Calculated properties

## SrNiC₂N₂ (space group R-3m, no. 166)
DFT (r2SCAN) results
volume: 19.9 Å³ per atom

## Ti₂MnN₂ (space group P4/nmm, no. 129)
DFT (r2SCAN) results
volume: 10.3 Å³ per atom

## Nb₂Pt₃Rb₂O₁₂ (space group C2/m, no. 12)
r2SCAN+rVV10 results
volume: 16.6 Å³ per atom

## molybdenum dioxydifluoride (space group R3, no. 146)
r2SCAN+rVV10 results
volume: 15.7 Å³ per atom

## a-type potassium trifluorocuprate(II)
DFT (PBE) results
volume: 14.2 Å³ per atom
measured: volume = 13.48 Å³/atom (diffraction)

## VCrB2 (space group Amm2)
DFT (r2SCAN) results
volume: 8.6 Å³ per atom

## NbTlO₄ (space group C2/c, no. 15)
DFT (r2SCAN) results
volume: 12.8 Å³ per atom

## elemental sulfur (space group R-3, no. 148)
rev-vdW-DF2 results
volume: 22.8 Å³ per atom
measured: volume = 24.10 Å³/atom (diffraction)